Calculated properties

| Formula | Symmetry | Method | Birefringence | Refractive index | experiment |
|---|---|---|---|---|---|
| Zr2TiGeO8 | I-42m | r2SCAN, of the electrons alone, at long wavelengths | 0.002 | 2.352 | - |
| monoclinic ordered Ge$_{0.5}$Si$_{0.5}$As | Cm, monoclinic | r2SCAN, of the electrons alone, at long wavelengths | 0.680 | 3.089 | - |
| cubic Li$_3$LaTi$_2$Nb$_2$O$_{12}$ | Pn$\bar{3}$, cubic | HSE06, of the electrons alone, at long wavelengths | 0.000 | 2.294 | - |
| β-As$_2$Te$_3$ | - | HSE06+D3, of the electrons alone, at long wavelengths | 2.967 | 5.872 | As2Te3 (phase not stated): refractive index = 3.8 (film, wavelength 1-8 um) |
| perovskite KTaO$_3$ | - | r2SCAN, of the electrons alone, at long wavelengths | 0.000 | 2.215 | refractive index = 2.2256 (single crystal, at 633 nm, refractive index at 1539 nm) |
| rhombohedral Sc$_2$Al$_4$WO$_{12}$ | R$\bar{3}$, rhombohedral | r2SCAN, of the electrons alone, at long wavelengths | 0.022 | 2.061 | - |
| rhombohedral CsPaI$_6$ | R$\bar{3}$m, rhombohedral | r2SCAN, of the electrons alone, at long wavelengths | 0.037 | 2.038 | - |
| CsLu4Ga3Sn2O15 | P3 | r2SCANh, of the electrons alone, at long wavelengths | 0.170 | 1.790 | - |
| monoclinic MgAl$_4$Te$_7$ | C2, monoclinic | HSEsol, of the electrons alone, at long wavelengths | 0.045 | 2.609 | - |
| cubic Ta$_3$Rh$_3$Sb$_4$ | I$\bar{4}$3d, cubic | r2SCAN, of the electrons alone, at long wavelengths | 0.000 | 6.105 | - |
| WSeS | P31m | r2SCAN, of the electrons alone, at long wavelengths | 1.285 | 3.724 | - |
| monoclinic Ag$_2$HgSiTe$_2$Se$_2$ | C2, monoclinic | r2SCAN, of the electrons alone, at long wavelengths | 0.085 | 3.145 | - |
| orthorhombic BiScS$_3$ | Pnma, orthorhombic | r2SCANh, of the electrons alone, at long wavelengths | 0.022 | 3.005 | - |
| orthorhombic Cu$_2$HfO$_3$ | Pmmn, orthorhombic | r2SCAN+U, of the electrons alone, at long wavelengths | 0.029 | 2.350 | - |
| rhombohedral InNbO$_3$ | R3m, rhombohedral | r2SCAN, of the electrons alone, at long wavelengths | 0.219 | 2.729 | - |
| rhombohedral Li$_2$TiO$_3$ | R$\bar{3}$c, rhombohedral | HSE06, of the electrons alone, at long wavelengths | 0.158 | 2.234 | - |
| trigonal Lu$_2$Si$_2$O$_7$ | P$\bar{3}$1m, trigonal | r2SCAN0, of the electrons alone, at long wavelengths | 0.113 | 1.614 | Lu2Si2O7 (C2/m): refractive index = 1.74 (Ce-doped) |
| trigonal Li$_2$VHO$_2$ | P$\bar{3}$m1, trigonal | HSE06, on the structure from r2SCAN, of the electrons alone, at long wavelengths | 0.305 | 2.048 | - |
| orthorhombic BiTaOF$_6$ | Aem2, orthorhombic | r2SCANh, of the electrons alone, at long wavelengths | 0.243 | 1.668 | - |
| CuBSe2 | Pna21 | HSE06, of the electrons alone, at long wavelengths | 0.074 | 2.753 | - |
| YRuO4 | P21/c | HSE06, on the structure from r2SCAN, of the electrons alone, at long wavelengths | 0.291 | 2.665 | - |
| Cu(BF4)F | C2/c | HSE06, on the structure from r2SCAN+U+rVV10, of the electrons alone, at long wavelengths | 0.067 | 1.414 | - |
| cubic Mg$_4$As$_2$Te | Fd$\bar{3}$m, cubic | HSEsol, of the electrons alone, at long wavelengths | 0.000 | 2.576 | - |
| tetragonal ordered Hf$_{0.125}$Zr$_{0.875}$O$_2$ | I$\bar{4}$m2, tetragonal | r2SCAN, of the electrons alone, at long wavelengths | 0.128 | 2.242 | - |
| Zn2Sn3O8 | C2/m | r2SCANh, of the electrons alone, at long wavelengths | 0.155 | 1.933 | - |
| orthorhombic BOF | Pbca, orthorhombic | r2SCAN, of the electrons alone, at long wavelengths | 0.092 | 1.474 | - |
| orthorhombic KGaO$_2$ | Pna2$_1$, orthorhombic | r2SCAN, of the electrons alone, at long wavelengths | 0.022 | 1.711 | - |
| coesite (SiO$_2$) | C2/c, monoclinic | r2SCAN, of the electrons alone, at long wavelengths | 0.004 | 1.593 | size of the birefringence = 0.005 (coesite, at 589 nm), refractive index = 1.596 (coesite, at 589 nm, mean index) |
| trigonal CdTiMoO$_6$ | P3, trigonal | r2SCANh, of the electrons alone, at long wavelengths | 0.376 | 2.197 | - |
| tetragonal ordered Hf$_{0.5}$Ti$_{0.5}$O$_2$ | I4$_1$md, tetragonal | PBE0, of the electrons alone, at long wavelengths | 0.150 | 2.223 | Hf0.5Ti0.5O2 (orthorhombic, Pbcn): refractive index = 2.2 (film, at 550 nm, annealed, XPS Hf:Ti 0.38:0.62) |
| monoclinic LiErMgWN$_4$ | Pc, monoclinic | r2SCAN, of the electrons alone, at long wavelengths | 0.132 | 2.293 | - |
| monoclinic Na$_2$BiSbSe$_4$ | Cm, monoclinic | r2SCAN, of the electrons alone, at long wavelengths | 0.885 | 3.052 | - |